According to DFT-r2SCAN, Ti2SiGe [Pmmm] ([001], [010] shear strain component = +2.25%) has a density of states within about 0.2 eV of the Fermi energy of 0.525 states/eV per atom, an E_strained − E_unstrained of -0.468 meV/atom and a shearing stress (τ) of -0.350 GPa.
According to revPBE, Ga6P5As [P-4m2] (under uniaxial strain of +0.5% in the [100] direction) has a reciprocal of the direction-averaged inverse hole effective mass of 0.205 m_e.
According to PET-MAD-S 1.6 (machine-learned potential), SrCu2O3 [Cmmm] ((010) plane strained biaxially by -3.6%) has an E_strained − E_unstrained of 21.26 meV/atom and a mean biaxial stress (tension positive) of -7.737 GPa.
At the PBE+D3(BJ) level, PrBiTe2Cl2 [P4mm] (-0.5% uniaxial strain along [110]) (remark: doubtful: the cells may be in different spin or electronic states, so their differences needn't come from the stated change) shows an average transverse strain of 0.064 %.
At the DFT-PBEsol level, AlCu2GaO4 [P-3m1] (remark: doubtful) shows a reciprocal of the direction-averaged inverse hole effective mass of 3.927 m_e.
According to MACE-MPA-0 (machine-learned potential), CuAl [P3m1] has a volume per atom of 14 Å3/atom. In the lab, CuAl (C2/m) shows a volume of 14.03 Å³/atom (diffraction).
At the DFT-PBEsol level, InGaN2 [R-3m] (remark: doubtful) shows a low-frequency dielectric constant of 49.
According to DFT (LDA), Si2GeSn [Pmma] (+1.6% strain along the [100] axis, no transverse cell relaxation) has a calculated band-gap energy of 0.0 eV.